Computed values

According to rev-vdW-DF2, tetragonal FeTe has an atomic volume of 21 Å3/atom. In experiments on FeTe (P63/mmc), the volume is 17.67 Å³/atom (diffraction).

According to DFT (LDA), CsPbBr3 [I4/mcm] (remark: doubtful: it includes the strain energy of another functional's geometry) has a structural energy difference relative to the Pm-3m form of -30.07 meV atom⁻¹.

At the DFT-PBEsol level, Al2Cu [C2/m] (+1% biaxial strain in the (001) plane, other dimensions held) shows a calculated bandgap of 0.0 eV. In the lab, unstrained Al2Cu (Al2Cu type, I4/mcm) shows a band gap of 0 eV (a metal, no gap).

At the PET-OMAD-S (machine-learned potential) level, SnSi4C5 [R3m] shows an E_form of 0.0 eV per atom.

At the DFT-PBE level, VNbC2 [R-3m] (cell parameters taken from TaNbC2) shows a calculated bandgap of 0.0 eV.

At the GW (G0W0 from PBE) level, Ge2BiScS5 [P3m1] (cell parameters taken from Ge2BiGaS5) shows a calculated bandgap of 1.1 eV.

At the DFT-r2SCAN level, a sheet of MoSeTe (remark: doubtful) shows an IP of 4.2 eV.

At the revPBE level, AlSb [Cmcm] (uniaxial [010] strain of +3%) shows an atomic volume of 25 Å3/atom. When unstrained AlSb (F-43m) is measured, the volume is 28.86 Å³/atom (diffraction).